Computed values

hybrid DFT (HSE06) predicts that SrCu2Sn2 in C2/m has a V/N of 22.6 A^3/atom.

PET-OMAD-S (machine-learned potential) predicts that Hg3Se2Te in P3m1 has a V/N of 30.7 A^3/atom.

WC gives Ag₂ZnSiO₄ in #7 a V/N of 12.8 A^3/atom. Experimentally, it has a volume of 12.98 Å³/atom (diffraction).

DFT (PBEsol) predicts that PdIrGeSi in #99 has a V/N of 14.6 A^3/atom.

PET-OMat-S (machine-learned potential) gives CaAuZn₃ in #107 a V/N of 20.0 A^3/atom.

DFT-LDA gives HgCdC₄N₄S₄ in #82 (uniaxial strain ε = -1.5% along [100]) a V/N of 17.9 A^3/atom.

DFT-LDA gives Cs₂AuBi in #63 a V/N of 38.9 A^3/atom.

EAM (force field) gives Au (uniaxial strain ε = -0.75% along [111]) a V/N of 16.9 A^3/atom. When unstrained Au (Fm-3m) is measured, the volume is 16.96 Å³/atom (diffraction).